Benchmark for Ca3PCl3 (Pm-3m)

Volume. Calculations give 26.2 Å³/atom with r2SCAN, 26.82 Å³/atom with SevenNet-0 (machine-learned potential), 25.59 Å³/atom with PET-OMat-S+D3(BJ) (machine-learned potential), 26.97 Å³/atom with mBEEF, 26.3 Å³/atom with revTPSS, 26.26 Å³/atom with PET-MAD-S 1.6 (machine-learned potential), 26.64 Å³/atom with PBE, 24.43 Å³/atom with PET-OMAD-S+D3(BJ) (machine-learned potential), 25.43 Å³/atom with PBEsol, 26.01 Å³/atom with SCAN, 24.29 Å³/atom with LDA, 26.47 Å³/atom with HSE06, 25.37 Å³/atom with PET-OMAD-S (machine-learned potential) and 26.47 Å³/atom with LAK. In the lab it is 26.22 Å³/atom (diffraction).

Lattice constant a. Calculations give 5.713 Å with PBE, 5.688 Å with r2SCAN, 5.701 Å with HSE06 and 5.626 Å with PBEsol. Measurements give 5.683 Å (diffraction).